formula, space group, case, expt., method, remark, result
FeBr3, R-3, -, -, LDA+U, -, net magnetic moment μ 0.00 μ_B/atom
TiSiGeNbO8, I-4m2, -, -, r2SCAN meta-GGA, -, V/N 10.7 Å3/atom
TaTiO4, P-421m, -, -, AM05, -, calculated band gap E_g 0.00 eV
Hf2N2O, Cm, +6.75% shear strain between [010] and [100], -, DFT (PBE), -, electron band mass 1.19 m_0
MgZn3O4, Cm, -, -, rev-vdW-DF2, -, calculated density 4.850 g/cc; average nearest-neighbor distance ⟨d_NN⟩ 2.015 Å; a 5.758 Å; b 5.600 Å; unit-cell edge length c 6.041 Å; β (conventional cell) 91.13 deg
Bi2Te3, Pnma, -, Bi2Te3 (R-3m): hole mass = 0.21 m_e (300 K), RPBE, -, directionally averaged hole effective mass (harmonic mean) 0.282 m_0
CuPb2TeO6, Fm-3m, -, -, r2SCAN+rVV10, "doubtful: a missing or small moment may come from starting with too little spin, or none", density of states within about 0.2 eV of the Fermi energy 0.303 states/eV per atom
AlB2N3, R32, -, -, r2SCAN+rVV10, -, enthalpy of formation -0.93 eV atom⁻¹
wurtzite HgTe, -, -1.5% equibiaxial strain in (11-20), unstrained HgTe (F-43m): volume = 34.01 Å³/atom (diffraction), PET-MAD-S 1.6+D3(BJ) (machine-learned potential), -, V/N 34.5 Å3/atom
SnCo2Au, P-6m2, -, -, PW91, -, net magnetic moment μ 0.65 μ_B/atom
ZnSiN2, R3m, "+2.4% biaxial strain in (0001), no Poisson relaxation", -, PBE0@PBE, -, calculated band gap E_g 2.61 eV
InLiSe2, Pna21, -, -, WC, -, directionally averaged hole effective mass (harmonic mean) 0.502 m_0
Al2LuLaO6, P-3m1, at p = 12 GPa, -, r2SCAN meta-GGA, -, a 3.448 Å; unit-cell edge length c 11.32 Å; calculated density 6.612 g/cc; average nearest-neighbor distance ⟨d_NN⟩ 1.906 Å; minimum distance from Lu to its nearest neighbors 2.205 Å; longest Lu bond length in the first coordination shell 2.205 Å
Pa, I4/mmm, -, "bulk modulus = 118 GPa (Pa-I, body-centered tetragonal, 298 K, isothermal, Birch-Murnaghan fit, high-pressure X-ray diffraction)", DFT (PBEsol), -, bulk modulus 109 GPa
HgZnSSe, R3m, -, -, DFT-LDA, -, calculated band gap E_g 0.00 eV
TiGeO4, F-43m, -, -, r2SCAN meta-GGA, -, a 8.162 Å; calculated density 2.253 g/cc; minimum distance from Ti to its nearest neighbors 1.799 Å; longest Ti bond length in the first coordination shell 1.799 Å
ZnHgTe2, P3m1, -, -, MACE-MPA-0+D3(BJ) (machine-learned potential), -, enthalpy of formation -0.22 eV atom⁻¹
Zn3SeTe2, P-3m1, -, -, DFT (PBEsol), -, density of states within about 0.2 eV of the Fermi energy 0.401 states/eV per atom
AlGaNP, Cm, "-3% biaxial strain in (010), no Poisson relaxation", -, DFT (PBEsol), doubtful, strain energy per atom 23.88 meV atom⁻¹
Cd3PBi, Cmme, -, -, PET-OMAD-S (machine-learned potential), without LO-TO splitting, top zone-centre optical mode 313 cm-1
Gd2GeSi, Amm2, -1.6% equibiaxial strain in (001), -, DFT (PBEsol), -, V/N 21.5 Å3/atom
BaBrI, F-43m, at 4 GPa, -, DFT (PBEsol), -, V/N 36.7 Å3/atom
MnAg7As4, P-42m, at p = 1 GPa, -, MACE-MPA-0 (machine-learned potential), -, V/N 20.9 Å3/atom
LiAgSe, P21, -, -, PBEsol+D3, -, calculated band gap E_g 0.00 eV
GaInCu2O4, P-3m1, +0.5% [0001] uniaxial strain, -, HSE06+D3(BJ), -, calculated band gap E_g 1.84 eV
GaAlP2, R3m, R3m order with 12% unlike pairs, -, MACE-MPA-0 (machine-learned potential), -, V/N 20.8 Å3/atom
Fe4ErBaO7, P1, -, -, PBE+U, -, enthalpy of formation -2.27 eV atom⁻¹
Hf3ZrO8, P-4m2, at 12 GPa, -, DFT (PBE), -, electron band mass 0.94 m_0
In2GaBP4, Pm, -, -, DFT (PBEsol), -, calculated band gap E_g 0.18 eV
GeSiO4, P21, -1.5% equibiaxial strain in (001), -, rigid-ion Morse (force field), -, V/N 17.3 Å3/atom
Al4TeSeS2, P3m1, +3% axial strain along [11-20] at fixed cross-section, -, PBE+D3(BJ), -, electron band mass 0.59 m_0
CrGe2S3, Immm, -1.2% [001] uniaxial strain, -, SevenNet-l3i5 (machine-learned potential), doubtful: it relaxed to a cell whose proportions differ from the given one's by over 8%, strain energy per atom 0.221 meV atom⁻¹; longitudinal stress in uniaxial tension (+) or compression (−) -0.320 GPa